Computed values

LiNaNbO6Ta in #146
functional: PBEsol
calculated smallest direct gap: 3.255 eV

MgO (magnesium oxide) in #223, (001) biaxial strain, ε = -3%
functional: PBE0
calculated smallest direct gap: 5.055 eV
measured: unstrained MgO (rock salt, Fm-3m): band gap 7.7 eV

S2Se2SnTi in #156, in the unit cell of HfSnS2Se2
functional: LDA
calculated smallest direct gap: 0.278 eV

cubic Cs3Sb in Fm-3m, -1% uniaxial strain along [110]
functional: HSE06@PBE
calculated smallest direct gap: 1.558 eV
measured: unstrained Cs3Sb (alloy, Fd-3m): band gap 1.6 eV (300 K)

ordered SrTe0.75Se0.25 in #221
functional: LDA
calculated smallest direct gap: 1.792 eV

GeSb2SeTe3, sheet, -0.5% uniaxial strain along a shortest lattice vector
functional: PBEsol
calculated smallest direct gap: 0.481 eV

Hf3ZrO8 in P1
functional: MS2
calculated smallest direct gap: 4.176 eV

InTe (indium telluride) in #160
functional: HSE06@PBE
calculated smallest direct gap: 0.717 eV
measured: InTe (tetragonal TlSe-type, I4/mcm): band gap 0.4 eV (77 K, scanning tunnelling spectroscopy)

AgBr6K2Sb in #225
functional: PBEsol
calculated smallest direct gap: 1.847 eV

α-HNaO in #63, (001) biaxial strain, ε = +3%
functional: GW (G₀W₀@PBE)
calculated smallest direct gap: 5.682 eV

Sc2AlN3 in P-3m1, -1.2% uniaxial strain along [0001]
functional: GLLB-SC
calculated smallest direct gap: 3.121 eV

CePbAl2O6 in R32, -3.6% biaxial strain in the (0001) plane, other dimensions held
functional: HSE06
remark: doubtful: the step to a band edge, which was taken from another method's bands, may not hold here
calculated smallest direct gap: 1.111 eV

InGa5P6 (indium gallium phosphide) in #8, under +3.6% shear between [100] and [001]
functional: PBE
calculated smallest direct gap: 1.050 eV

Ba3MgNb2O9 in P-3m1
functional: LDA
calculated smallest direct gap: 2.909 eV

InAlO3 (indium aluminum oxide) in #161, (0001) biaxial strain, ε = +1.5%
functional: r2SCAN
calculated smallest direct gap: 2.725 eV

In2AlN3 (indium aluminum nitride) in #36, biaxially strained by +2.25% in the (100) plane, cell otherwise fixed
functional: HSE06@PBE
calculated smallest direct gap: 1.431 eV

C7Ge in #215
functional: HSEsol
calculated smallest direct gap: 3.443 eV

F2HLi in #166, (0001) biaxial strain, ε = +2%
functional: PBE+D3(BJ)
calculated smallest direct gap: 8.250 eV

In2GaAl3P6 (indium gallium aluminum phosphide) in #8, in the unit cell of In2GaAl3As6
functional: PBE
calculated smallest direct gap: 0.858 eV

GeSi2O6 in C2, -2.4% biaxial strain in the (001) plane
functional: PW91
calculated smallest direct gap: 5.039 eV

ScYGa2O6 (scandium yttrium gallium oxide) in #155, pressurized to 4.5 GPa
functional: PBE
calculated smallest direct gap: 3.702 eV

AlIn3PAs3 in Pm, at 4.5 GPa
functional: PBE
calculated smallest direct gap: 0.569 eV

Cu2MgSe4Si in #31, -1.5% axial strain in the [100] direction
functional: LDA
calculated smallest direct gap: 0.693 eV

ordered CdSe0.5Te0.5 in #160
functional: HSE06@PBE
calculated smallest direct gap: 0.910 eV